Simulation summary

formula & symmetry & system & theory & volume [Å³ per atom] & experiment \\
\hline
SbNbC$_{2}$ & #186 & at 1 GPa & PET-OMAD-S+D3(BJ) (machine-learned potential) & 17 & - \\
Nb3Ga & Pm-3m & - & PET-OMAD-S (machine-learned potential) & 17 & Nb3Ga (Pm-3n): volume = 17.21 Å³/atom (diffraction) \\